## Na2Ag2Cl3Br (P4/mmm)
r²SCAN-L results
hole mass (harmonic mean over directions): 0.636 m_e
energy of mixing from Na4Cl3Br and Ag4Cl3Br in the Pm-3m structure: 3.368 meV/atom

## LaScGa2 (P4/mmm, #123)
DFT-HSE06 results
lowest optical phonon at the zone centre (negative if imaginary): 85.78 cm⁻¹

## Mg2PN3 (Cmc21, #36), -1% biaxial strain in the (100) plane
DFT-PBEsol results
energy relative to the unstrained cell: 1.871 meV/atom
mean in-plane stress, positive in tension: -2.769 GPa

## Ba2SrCaSb2 (P-4m2, #115)
WC results
remark: doubtful: the average over energy may be far from the value at the Fermi level itself, and can even change the other way
density of states within about 0.2 eV of the Fermi level: 1.706 states/eV per atom

## Fr3At2IBr3Cl3 (Cm, #8)
DFT-HSE06 results
calculated band gap: 2.94 eV

## HHgCl3 (P-1), at 3 GPa
rVV10 results
remark: without LO-TO splitting
highest zone-center phonon: 2390 cm⁻¹

## Co3PdMn4 (Im-3m, #229), on the lattice of Co3NiMn4
DFT (LDA) results
density of states within about 0.2 eV of the Fermi level: 0.944 states/eV per atom
spin polarisation near the Fermi level: 52.31 %
largest spin moment on one atom: 2.874 μB

## Pb2Ge3C (Cm, #8), at 6 GPa
DFT-r2SCAN results
lowest optical phonon at the zone centre (negative if imaginary): 34.61 cm⁻¹

## CuNbVO6 (P1, #1)
PBEsol+SOC results
largest spin moment on one atom: 0.554 μB
largest orbital moment on one atom, in size: 0.039 μB

## sodium hydrogen sulfide (NaHS) (P21/m, #11)
DFT-PBEsol results
remark: without LO-TO splitting
highest zone-center phonon: 2502 cm⁻¹

## InAlS3 (C2/m, #12)
r²SCAN+D3(BJ) results
formation energy: -0.99 eV per atom

## SrHfPd2 (P4/mmm, #123)
SevenNet-l3i5 (machine-learned potential) results
remark: without LO-TO splitting
highest zone-center phonon: 158 cm⁻¹

## EuAgSn3 (I4mm, #107)
DFT-r2SCAN results
formation energy: -0.31 eV per atom

## C2ClNO (P-1), at 1.5 GPa
HSE06+D3(BJ) results
calculated band gap: 4.82 eV

## BaMgAsF (P4/nmm, #129)
DFT-HSE06 results
formation energy: -2.23 eV per atom

## scandium niobate (ScNbO4) (F-43m, #216)
r²SCAN+D3(BJ)-ATM results
remark: doubtful
hole mass (harmonic mean over directions): 1.911 m_e

## In3AlAs3Sb (Pmm2, #25), at 2 GPa
DFT-r2SCAN results
remark: without LO-TO splitting
highest zone-center phonon: 349 cm⁻¹

## MgZnO2 (P-3m1), -0.5% uniaxial strain along [0001]
DD-r²SCANH results
calculated smallest direct gap: 4.872 eV
lab value: MgZnO2 (alloy, P63mc): band gap 4.5 eV (film)

## MgAl2SnO6 (R3, #146), +1.5% biaxial strain in the (0001) plane
DFT-HSE06 results
calculated smallest direct gap: 4.988 eV

## N2S3O2 (C2/c, #15), at 4 GPa
DFT (LDA) results
volume: 13.3 Å³ per atom

## CuInAl3GaO8 (R3m, #160)
DFT-HSE06 results
remark: doubtful: it includes the strain energy of another functional's geometry
formation energy: -2.35 eV per atom

## La3YCo4 (Imm2, #44)
MACE-MPA-0 (machine-learned potential) results
formation energy: -0.11 eV per atom

## TiW2 (Fd-3m)
DFT-r2SCAN results
lattice constant a: 7.439 Å
density: 13.41 g/cm³
mean distance to the nearest neighbour: 2.781 Å

## Mg2Zn2S3Te (R3m)
SevenNet-l3i5 (machine-learned potential) results
shear modulus (Hill average): 15.87 GPa
Young's modulus (Hill average): 43.12 GPa
elastic constant C11: 75.38 GPa
elastic constant C12: 38.42 GPa
elastic constant C13: 34.33 GPa
elastic constant C33: 93.67 GPa